The (101̄1) facet of mu-Co₇Ta₆ (4.1 Å film) was studied in GGA-PBEsol, where its surface energy equals 3.28 J m⁻².
Tl_In in Al₄InIr₅ (No. 123) (1 in 4) was studied in GGA-PBEsol, where its substitutional energy equals 1.28 eV.
Within r²SCAN, PbGe₃STe₂Se (No. 8) is found to have an average volume per atom of 26.9 Å³ per atom.
Within r²SCAN, the (100) facet of VYGe (No. 129) (9.6 Å film) (remark: doubtful) is found to have an avg. NN distance r_NN of 2.690 Å, a film thickness (nucleus to nucleus) of 7.962 Å and a shortest nearest-neighbor distance of 2.534 Å.
Ga₆Cd₃Zn₂LiBa₃ (No. 5) was studied in HSE (remark: doubtful: it includes the strain energy of another functional's geometry), where its energy of mixing ΔE_mix (reference states: BaZnCdGa₂ and BaLiCdGa₂, both in space group Imm2) equals -0.532 meV per atom.
Within MACE-MPA-0 (machine-learned potential), Ag₈Sb (No. 139) is found to have a bulk elastic modulus of 74 GPa.
Within HSE, Li3AlGa2O6 (Cm) is found to have an average volume per atom of 10.6 Å³ per atom.
A thin film exposing the (100) face of WTa₄C₅ (about 14 Å thick ({211} on the underlying cubic axes), with Nb for the outermost Ta) was studied in GGA-PBEsol, where its avg. NN distance r_NN equals 2.124 Å, its separation of the outermost nuclei along the surface normal equals 12.30 Å and its distance from a substituted site to the nearest host atom in the film equals 2.045 Å.
Within GGA-PBEsol, the (100) surface of Rb2AgNbS4 (Fddd) (5.8 Å film) is found to have a calculated direct band gap of 0.310 eV.
Ga substituting for Cu in Pt2CuAl (P4/mmm) (1 in 8) was studied in HSE, where its near-Fermi-level density of states (DOS, window half-width ≈ 0.4 eV) equals 0.176 states/eV per atom.
The (110) facet of SnCo₂Ti (No. 123) (8.7 Å film) was studied in r²SCAN (remark: doubtful), where its magnetic moment per atom equals 0.39 μB/atom.
Within optB88-vdW, Sr₂Ba₂P₂O (No. 139) is found to have a bulk elastic modulus of 51 GPa.
A (0001) film of IrZn2Ge (about 8 Å thick (on the ordered crystal's own axes), with Hg for the outermost Zn) was studied in DFT-LDA, where its near-Fermi-level density of states (DOS, window half-width ≈ 0.2 eV) equals 0.465 states/eV per atom.
Within r²SCAN, V_Bi⁰ in Bi₃Au₃Ba (No. 176) (28-atom cell) is found to have an average outward displacement of the defect's nearest neighbors of 0.050 Å and a maximum atomic displacement in the host lattice of 0.292 Å.
Cd5S2SeTe2 (Cm) was studied in GGA-PBEsol, where its calculated direct band gap equals 0.403 eV.
Within HSE, a neutral Cu interstitial in Ga3Al2P3Sb2 (Cm) (30-atom cell, from the pure elements) (remark: doubtful: it includes the strain energy of another functional's geometry) is found to have a formation enthalpy of 1.87 eV.
MnPtF6 (R-3) was studied in r²SCAN (remark: not the ground state), where its calculated E_g equals 1.29 eV.
CoTlCl₃ (No. 194) was studied in r²SCAN, where its highest spin magnetic moment among all atomic sites equals 2.616 Bohr magnetons.
Sn_As in PtBaAs₂O₈ (No. 12) (1 in 6) was studied in MACE-MPA-0 (machine-learned potential), where its substitutional energy equals 1.01 eV.
Within r²SCAN, ZnY₂Si (No. 12) is found to have a Debye temperature from elastic constants of 313.9 K.
Within DFT-LDA, Ga_Y⁰ in Al₃GaCu₄Y₂ (No. 115) (30-atom cell, from the pure elements) (remark: doubtful: it includes the strain energy of another functional's geometry) is found to have a formation enthalpy of 3.18 eV.
Within HSE, an isolated sheet of MnS₂ (No. 166) (3 layers) is found to have a highest spin magnetic moment among all atomic sites of 3.350 Bohr magnetons.
Within r²SCAN+D3(BJ), a sheet of As4S3Te3 (Cm) (2 layers) is found to have a calculated direct band gap of 0.340 eV.
The (010) facet of Al₂Co₃Ti (No. 65) (6.1 Å film) was studied in PET-OMat-S (machine-learned potential), where its surface energy equals 2.10 J m⁻².
Within GGA-PBEsol, Al_Co⁰ in Al₄CoTi (No. 38) (36-atom cell, from the pure elements) is found to have a formation enthalpy of 0.79 eV.
The (100) facet of SnAs (No. 107) (5.9 Å film) was studied in r²SCAN, where its calculated E_g equals 0.00 eV.
Within LAK, Rb2WClBr5 (I4mm) is found to have a near-Fermi-level density of states (DOS, window half-width ≈ 0.4 eV) of 0.809 states/eV per atom.
Within HSE, MnGaSi (I4/mmm) (remark: doubtful: it includes the strain energy of another functional's geometry) is found to have a formation energy of 0.28 eV/atom.
Within r²SCAN+SOC, the (100) facet of Ru₄TiGe₃ (No. 139) (10.6 Å film) is found to have an electron work function of 4.73 eV.
In the lab, TlF3 (Pnma) shows a volume of 12.25 Å³/atom (diffraction). TlF₃ (No. 62) was studied in GGA-PBEsol, where its average volume per atom equals 12.6 Å³ per atom.
Within r²SCAN, the (100) facet of Mo₂V₇ (No. 12) (13.5 Å film) is found to have an avg. NN distance r_NN of 2.528 Å, a film thickness (nucleus to nucleus) of 11.79 Å and a shortest nearest-neighbor distance of 2.459 Å.
Within r²SCAN, Ga substituting for In (next to 3 Pd, 2 Pt and 6 Ti) in Ti2PtPdIn2 (P-6m2) (1 in 12) is found to have a near-Fermi-level density of states (DOS, window half-width ≈ 0.4 eV) of 0.687 states/eV per atom.